Computed values

At the r2SCAN level, LaPdIn2 in Cmcm shows a mean atomic volume of 24 A^3/atom. In experiments on it, the volume is 23.24 Å³/atom (diffraction).

According to r2SCAN, AgAuGe2La in I-4m2 has a mean atomic volume of 21 A^3/atom.

According to PET-MAD-S 1.6 (machine-learned potential), S2SeSr3 in P-3m1 (remark: without LO-TO splitting) has an ω_max(Γ) of 263 cm^-1.

According to LDA, AlGaMgS2SeTe in P1 (under biaxial strain of +0.8% in the (001) plane) has a mean atomic volume of 24 A^3/atom.

According to r2SCAN, ordered Mg0.4Cd0.6S in R-3m (constrained to the Mg2Pb3S5 lattice) has a minimum optical phonon frequency ω_min at the Γ point (imaginary modes negative) of -82.46 cm^-1.

According to HSE06, BeKLiTe2 in P3m1 has a θ_D from the mean sound velocity of 218.1 K.

According to LDA, Bi2Te3-type indium(III) telluride in R-3m (+2.4% strain applied along the [0001] axis) has an electronic density of states near the Fermi level (within about 0.2 eV) of 0.405 states/eV per atom, an energy relative to the unstrained structure of 2.097 meV/atom and a σ_uniaxial (tensile > 0) of 0.878 GPa.

According to vdW-DF-cx, Cl4CsInRb2 in P2/m has an electron effective mass m* of 0.70 mₑ.

According to LDA, SnPb3Te4 in Pm-3m has a bulk modulus B of 50 GPa.

At the r2SCAN level, CsBrCl2 (cesium dichlorobromide) in R-3m shows a C13 of 3.26 GPa, a C33 of 39.39 GPa, a C44 of 4.59 GPa, a ν_VRH of 0.278, a longitudinal sound speed in the polycrystalline material of 2.492 km s⁻¹ and a transverse acoustic velocity v_T in polycrystalline form of 1.382 km s⁻¹.

According to r2SCAN, AgBaGaMg2 in I4mm (constrained to the BaMg2InGa lattice) has an electronic density of states near the Fermi level (within about 0.2 eV) of 0.795 states/eV per atom, an orientationally averaged unscreened plasma frequency of 3.824 eV, an intraband plasma frequency ω_p (E ∥ ab) of 3.574 eV, a bare c-axis plasma frequency ω_p,c of 4.282 eV, a ρ × λ (directional average) of 16.93 10⁻¹⁶ Ω m² and a product of resistivity and electron mean free path in the ab plane of 15.69 10⁻¹⁶ Ω m².

According to HSE06, NiRhSi2 in P4mm has a calculated band gap of 0.0 eV.

According to PET-OMAD-S (machine-learned potential), β-tungsten diphosphide (under biaxial strain of -1% in the (001) plane) has a mean atomic volume of 14 A^3/atom. Experiment gives unstrained WP2 (Cmc21) a volume of 14.64 Å³/atom (diffraction).

At the HSE06 level, Y6Al2O in Fm-3m (remark: doubtful: it includes the strain energy of another functional's geometry) shows a heat of formation of -0.9 eV atom⁻¹.

At the r2SCAN level, BaSiZn3 in I4mm shows a calculated band gap of 0.0 eV.

According to M05-2X, InNbO4 (indium niobate) in Cmcm has a calculated band gap of 8.1 eV.

At the PBEsol level, CMo3N3Zr in P3m1 shows a C33 of 750.6 GPa, a C44 of 229.5 GPa, a ν_VRH of 0.228, a longitudinal sound speed in the polycrystalline material of 8.560 km s⁻¹, a transverse acoustic velocity v_T in polycrystalline form of 5.082 km s⁻¹ and a θ_D from the mean sound velocity of 766.8 K.

According to PET-OMat-S (machine-learned potential), Al3TaTi2 in Cmmm has a mean atomic volume of 16 A^3/atom.

According to vdW-DF, Cs2RbRhF6 in R-3 has a heat of formation of -2.8 eV atom⁻¹.

According to LDA+SOC, LuRuIn5 in P4/mmm (on the lattice of LaRuIn5) has a calculated band gap of 0.0 eV.

According to PBEsol+D3(BJ), MgCu2GeTe4 in I-42m (+3% biaxial strain in the (001) plane) has an energy relative to the unstrained structure of 8.102 meV/atom and a mean in-plane stress σ_∥ (positive = tensile) of 1.565 GPa.

According to PBEsol+D3(BJ), Ba3SSe2 in Immm (remark: without LO-TO splitting) has an ω_max(Γ) of 190 cm^-1.

According to r2SCAN, AuCr2Ni3Pd2 in Fmmm has a mean atomic volume of 13 A^3/atom.

At the PBEsol level, As2Cd3O8 in P-1 shows a transverse acoustic velocity v_T in polycrystalline form of 1.823 km s⁻¹ and a θ_D from the mean sound velocity of 251.5 K.

At the PBEsol level, Fe3Ge in Pm-3n (remark: doubtful: two programs disagree under PBEsol) shows an electronic density of states near the Fermi level (within about 0.4 eV) of 0.751 states/eV per atom.

At the r2SCAN level, Na6OTe2 in P-3m1 (remark: without LO-TO splitting) shows an ω_max(Γ) of 375 cm^-1.

According to OFR2, CuPt-ordered In0.5Ga0.5P has a mean atomic volume of 23 A^3/atom.

At the SG4 level, ordered Sn0.5Ge0.125Si0.375 in Cm shows a ΔE_mix vs. Cm Ge5Si3 and Cm Sn5Si3 of 9.496 meV/atom.

According to MS1, Ag2ClHO in P4mm (remark: doubtful: the gap is so narrow that the bands may be crossed or inverted) has a calculated lowest direct band-gap energy E_dir of 1.808 eV.

At the SevenNet-l3i5 (machine-learned potential) level, Ag3RhZn4 in P4/mmm shows a minimum optical phonon frequency ω_min at the Γ point (imaginary modes negative) of 43.21 cm^-1.

According to PET-OMat-S (machine-learned potential), HfIn2Zn in I-4m2 has a Hill-averaged shear modulus G_H of 27.49 GPa, an aggregate Young's modulus Y (VRH) of 73.89 GPa, a C11 of 98.06 GPa, a C12 of 89.36 GPa, a C13 of 54.76 GPa and a C33 of 118.0 GPa.

According to r2SCAN+rVV10, NiTa3 in Pm-3n has an electronic density of states near the Fermi level (within about 0.2 eV) of 0.920 states/eV per atom.